DFT results

r2SCAN run on MnP-type GeNi, ε_biax = -2% in the (001) plane finished: lattice parameter a = 5.180 Å, b = 3.394 Å, lattice parameter c = 5.954 Å, density ρ = 8.332 g/cm³, mean nearest-neighbour (NN) spacing = 2.317 Å, d_min(Ni–first shell) = 2.317 Å; vs experiment: GeNi (Pnma): a = 5.4, b = 3.45, c = 5.85 Å (powder, X-ray diffraction, on the paper's own axes)
r2SCAN run on ordered AlP0.5As0.5 (P3m1), uniaxial strain ∥ [0001]: +1.5% finished: lattice parameter a = 3.922 Å, lattice parameter c = 6.563 Å, density ρ = 3.037 g/cm³, mean nearest-neighbour (NN) spacing = 2.407 Å, d_min(P–first shell) = 2.397 Å, distance from phosphorus to the furthest atom in its first coordination sphere = 2.399 Å
r2SCAN+D3(BJ) run on Bi2Cu2O2SSe (P4mm), uniaxial strain ∥ [001]: +2.4% finished: lattice parameter a = 3.847 Å, lattice parameter c = 8.948 Å, density ρ = 8.627 g/cm³, mean nearest-neighbour (NN) spacing = 2.351 Å, d_min(S–first shell) = 2.351 Å, distance from sulfur to the furthest atom in its first coordination sphere = 2.351 Å
PBEsol run on CaGe2In2 (C2/m) finished: lattice parameter a = 7.653 Å, b = 4.442 Å, lattice parameter c = 7.179 Å, density ρ = 5.646 g/cm³, mean nearest-neighbour (NN) spacing = 2.779 Å, average nearest-neighbor distance around Ge (CN = 7) = 2.891 Å